First-principles data

Compound  Space group  Case  experiment  Method  Volume [Å³/atom]
TaMo$_{8}$  #139  under 1.5 GPa pressure  -  MACE-MPA-0 (machine-learned potential)  15.9
CH$_{4}$N$_{2}$O  #62  -  -  rVV10  8.1
C5H12Cl2N2Pd  P212121  -  volume 10.13 Å³/atom (150 K, diffraction)  r²SCAN+rVV10  9.6
Gd$_{2}$AgZn  #123  +1% isotropic strain within the (001) plane  -  SevenNet-0 (machine-learned potential)  24.3
Nb$_{6}$PdPt  #200  -  -  MACE-MPA-0 (machine-learned potential)  17.5
MnPdNi  #12  under 5 GPa pressure  -  DFT (r2SCAN)  13.0
AlPTe2Se2  P1  -  -  MACE-MPA-0 (machine-learned potential)  31.4
Cs$_{2}$ScAlF$_{4}$Cl$_{4}$  #139  -  -  hybrid DFT (HSE06)  22.6
NiCu$_{2}$Sn$_{4}$  #166  -1.5% isotropic strain within the (0001) plane  -  DFT-PBEsol  18.8
In$_{4}$AlP$_{5}$  #119  -  -  GFN1-xTB (tight binding)  25.4
Xe  #225  -  -  HSE06+D3  72.4
XeBr$_{2}$  #139  -  -  r²SCAN+D4  47.7
gray As  #166  ε_[11$\bar{2}$0] = +1.5%, uniaxial  unstrained As (R-3m): volume 21.33 Å³/atom (78 K, diffraction)  HSE06+D3(BJ)  20.3
NbMoSe$_{4}$  #6  -  -  vdW-DF  24.2
AgCuCl$_{6}$  #148  -  -  DFT (r2SCAN)  22.4
Sc4P3S  Cmmm  -0.8% biaxial strain in the (100) plane  -  DFT (r2SCAN)  18.3